Simulation summary

Task: estimate the r²SCAN+D3(BJ) result for tetragonal urea (CH<sub>4</sub>N<sub>2</sub>O).
Answer: CBM effective mass 0.76 m₀

Task: estimate the SevenNet-l3i5 (machine-learned potential) result for Ag2GeS3 (Cmc21) (+1.6% biaxial strain in the (100) plane).
Answer: average volume per atom 23 Å^3/atom
Measurements on unstrained Ag2GeS3 (Cmc21) find a volume of 22.06 Å³/atom (diffraction).

Task: estimate the PBEsol+DMFT result for CrCuGa<sub>2</sub>Ir<sub>2</sub>Ti<sub>2</sub> (Fmm2, No. 42).
Answer: calculated energy gap 0.0 eV

Task: estimate the r²SCAN result for IrNiSn<sub>2</sub>Sr (P4/nmm, No. 129).
Answer: lattice parameter along the a axis 4.593 Å, c-axis lattice parameter 10.33 Å, crystal density 8.779 g cm⁻³ and mean NN distance 2.766 Å

Task: estimate the PET-OMat-S (machine-learned potential) result for ScRhAuSn (I-4m2).
Answer: enthalpy of formation -0.6 eV per atom

Task: estimate the PET-OMat-S (machine-learned potential) result for KMn<sub>2</sub>S<sub>2</sub> (I4/mmm, No. 139).
Answer: average volume per atom 18 Å^3/atom

Q: What does HSE give for CdPd<sub>2</sub>Pt (P4/mmm, No. 123) (remark: without LO-TO splitting)?
A: The maximum zone-center phonon frequency (no LO-TO splitting) is 200 cm⁻¹.

Task: estimate the PET-OMat-S (machine-learned potential) result for HfMoV<sub>4</sub> (Cmmm, No. 65) (fixed TiV<sub>4</sub>Mo cell).
Answer: Voigt–Reuss–Hill shear modulus 46.76 GPa, polycrystalline Young's modulus (Hill) 130.2 GPa, Hill-averaged Poisson ratio 0.392, longitudinal acoustic velocity (polycrystalline average) 5.339 km/s, transverse wave speed c<sub>T</sub> in a polycrystalline solid 2.252 km/s and Debye temperature derived from elastic moduli 312.0 K

Q: What does r²SCAN give for Pd5Au2Cu (I4/mmm)?
A: The lattice parameter along the a axis is 5.516 Å, the c-axis lattice parameter is 8.017 Å, the crystal density is 13.48 g cm⁻³, the mean NN distance is 2.758 Å, the minimum first-shell coordination distance d<sub>min</sub> of Cu is 2.758 Å and the maximum distance from Cu to its first-shell neighbors is 2.796 Å.

Task: estimate the WC result for Ca2AuP (R3m).
Answer: minimum optical phonon frequency ω<sub>min</sub> at the Γ point (imaginary modes negative) 80.85 cm⁻¹

Task: estimate the PET-MAD-S 1.6 (machine-learned potential) result for Ag<sub>7</sub>Cu (Cmmm, No. 65).
Answer: minimum optical phonon frequency ω<sub>min</sub> at the Γ point (imaginary modes negative) 63.09 cm⁻¹

Task: estimate the r²SCAN result for CoB (cobalt monoboride) (Pnma, No. 62) (under biaxial strain of +1.5% in the (100) plane) (remark: doubtful: two programs disagree under PBEsol).
Answer: k at 589 nm 3.783 and k at 193 nm 1.838

Task: estimate the SevenNet-l3i5 (machine-learned potential) result for CoNiV2Sb4 (P-3m1) (remark: without LO-TO splitting).
Answer: maximum zone-center phonon frequency (no LO-TO splitting) 222 cm⁻¹

Task: estimate the LDA result for wurtzite GaP (P63mc) (+4.5% shear strain between [1-100] and [0001]) (remark: doubtful).
Answer: CBM effective mass 0.29 m₀
As measured, GaP (F-43m) has an electron mass of 0.25 m_e (n-type, cyclotron mass, B along [100], pulsed-field cyclotron resonance).

Task: estimate the r²SCAN result for Ni<sub>6</sub>TaV (Pmm2, No. 25) (under biaxial strain of +1.2% in the (010) plane).
Answer: maximum distance from Ni to its first-shell neighbors 2.680 Å and ε<sub>zz</sub> (z normal to the (010) plane) -0.881 %

Task: estimate the HSE result for MgHfN2 (P3m1) (-0.5% biaxial strain in the (11-20) plane).
Answer: average volume per atom 12 Å^3/atom

Q: What does GGA-PBEsol give for Pd7Ge3Si (P-6m2)?
A: The crystal density is 9.912 g cm⁻³, the mean NN distance is 2.542 Å, the lattice parameter along the a axis is 4.153 Å, the c-axis lattice parameter is 11.11 Å and the average distance from the Pd site to its first coordination shell is 2.738 Å.

Q: What does r²SCAN give for MgYNi4 (F-43m) (+2% uniaxial strain along [110])?
A: The crystal density is 6.856 g cm⁻³, the mean NN distance is 2.566 Å, the minimum first-shell coordination distance d<sub>min</sub> of Mg is 2.830 Å, the maximum distance from Mg to its first-shell neighbors is 3.025 Å and the mean ε<sub>trans</sub> is -0.581 %.

Q: What does r²SCANh give for Ag<sub>3</sub>Ba<sub>2</sub>CuO<sub>4</sub> (C2/m, No. 12) (under biaxial strain of +2.4% in the (001) plane)?
A: The calculated minimum direct band gap is 2.627 eV.

Task: estimate the vdW-DF result for CMoNbSi (R3m, No. 160) (at a pressure of 3 GPa).
Answer: electronic DOS in a window of about ±0.2 eV centered on the Fermi energy 0.868 states/eV per atom and avg. Fermi velocity v<sub>F</sub> 3.471 10⁵ m/s

Task: estimate the r²SCAN+D3(BJ) result for W4S3Se5 (Pm) (+0.8% biaxial strain in the (001) plane).
Answer: lattice parameter along the a axis 5.671 Å, lattice constant b 3.275 Å, c-axis lattice parameter 12.79 Å, crystal density 8.574 g cm⁻³, mean NN distance 2.463 Å and minimum first-shell coordination distance d<sub>min</sub> of Se 2.527 Å

Q: What does r²SCAN+D3(BJ) give for Mo<sub>2</sub>S<sub>3</sub>Se<sub>3</sub>Ta (Cm, No. 8) (under biaxial strain of +1% in the (001) plane)?
A: The maximum distance from Ta to its first-shell neighbors is 2.578 Å and the ε<sub>zz</sub> (z normal to the (001) plane) is -0.314 %.

Q: What does GGA-PBEsol give for BaCu<sub>2</sub>O<sub>2</sub> (I4<sub>1</sub>/amd, No. 141) (under biaxial strain of +3% in the (001) plane) (remark: doubtful)?
A: The average in-plane normal stress (+ tensile, − compressive) is 2.545 GPa.

Task: estimate the GGA-PBEsol result for NbPt<sub>2</sub> (Fd-3m, No. 227).
Answer: average volume per atom 16 Å^3/atom
Experiment gives NbPt2 (Immm) a volume of 15.60 Å³/atom (diffraction).

Q: What does r²SCAN give for ζ′-Au<sub>5</sub>Sn (under biaxial strain of -3% in the (11-20) plane)?
A: The electronic DOS in a window of about ±0.2 eV centered on the Fermi energy is 0.288 states/eV per atom and the average in-plane normal stress (+ tensile, − compressive) is -2.620 GPa.

Q: What does GGA-PBEsol give for ZnSb<sub>2</sub>O<sub>6</sub> (zinc antimonate) (P-31m, No. 162)?
A: The Voigt–Reuss–Hill shear modulus is 54.10 GPa, the polycrystalline Young's modulus (Hill) is 143.4 GPa, the elastic stiffness coefficient c<sub>11</sub> is 288.4 GPa, the elastic stiffness coefficient c<sub>12</sub> is 145.8 GPa, the elastic stiffness coefficient c<sub>13</sub> is 75.04 GPa and the elastic stiffness coefficient c<sub>33</sub> is 156.8 GPa.

Task: estimate the GGA-PBEsol result for IrSb<sub>2</sub> (Fm-3m, No. 225).
Answer: average volume per atom 22 Å^3/atom

Q: What does HSE give for AsAu<sub>3</sub>BaPb<sub>4</sub>Sr (Pmm2, No. 25) (fixed BaSrAu<sub>3</sub>Al<sub>4</sub>As cell)?
A: The calculated energy gap is 0.0 eV.

Task: estimate the r²SCAN result for Ce2CoRuSi2 (P-4m2).
Answer: enthalpy of formation -0.7 eV per atom

Task: estimate the r²SCAN result for SrCaO2 (R-3m) (+2% biaxial strain in the (0001) plane).
Answer: m<sub>h</sub>* (harmonic average over directions) 0.941 m₀, strain energy 7.450 meV/atom and average in-plane normal stress (+ tensile, − compressive) 3.949 GPa

Task: estimate the rVV10 result for MgMnSi (P4/nmm, No. 129).
Answer: magnetic moment per atom 0.6 μB/atom

Task: estimate the LDA result for Ni<sub>2</sub>PbY (P6<sub>3</sub>/mmc, No. 194).
Answer: electronic DOS in a window of about ±0.2 eV centered on the Fermi energy 0.635 states/eV per atom